First-principles data

With PET-OMAD-S (machine-learned potential), we obtain for Au1 Ga6 La1 (P4/mmm, No. 123) a volume of 19.4 Å³ per atom. Calculations on Rh1 V1 (P4/mmm, No. 123) with r2SCAN meta-GGA yield a volume of 13.4 Å³ per atom. Experimentally, it has a volume of 13.58 Å³/atom (diffraction). Calculations on Ba1 Ge2 Mg1 Zn2 (C2/m, No. 12) with PET-OMat-S (machine-learned potential) yield a volume of 22.4 Å³ per atom. Calculations on Bi2 Ga1 S6 Sc1 (Pm, No. 6) with PBE0 yield a volume of 25.3 Å³ per atom. Calculations on P1 V1 (I4_1md, No. 109) with BEEF-vdW yield a volume of 13.3 Å³ per atom. Experiment gives P1 V1 (P63/mmc) a volume of 13.62 Å³/atom (diffraction). With HSE06+D3(BJ), we obtain for Se6 Sn1 Ti2 (R-3, No. 148) a volume of 22.0 Å³ per atom. Calculations on ottemannite (Sn2S3) (Pnma) (+1% uniaxial strain along [010]) with DFT (PBEsol) yield a volume of 22.9 Å³ per atom. In experiments on unstrained Sn2S3 (Pnma), the volume is 23.28 Å³/atom (diffraction). Calculations on Pb3 S2 Se4 Sn3 (C2, No. 5) with AM05 yield a volume of 26.5 Å³ per atom. With PET-OMat-S (machine-learned potential), we obtain for Ag3 S1 Se3 Ta1 (R3m, No. 160) (-1.5% biaxial strain in the (0001) plane) a volume of 29.7 Å³ per atom. With HSE06 hybrid DFT, we obtain for Ir2 Mn1 (Cmmm, No. 65) a volume of 14.2 Å³ per atom. Calculations on La1 Nb1 O6 Sr1 Zn1 (P1, No. 1) with DFT (PBEsol) yield a volume of 12.6 Å³ per atom. With r²SCAN+D3(BJ), we obtain for Al2 N1 P1 (P3m1, No. 156) (at 5 GPa) a volume of 14.3 Å³ per atom.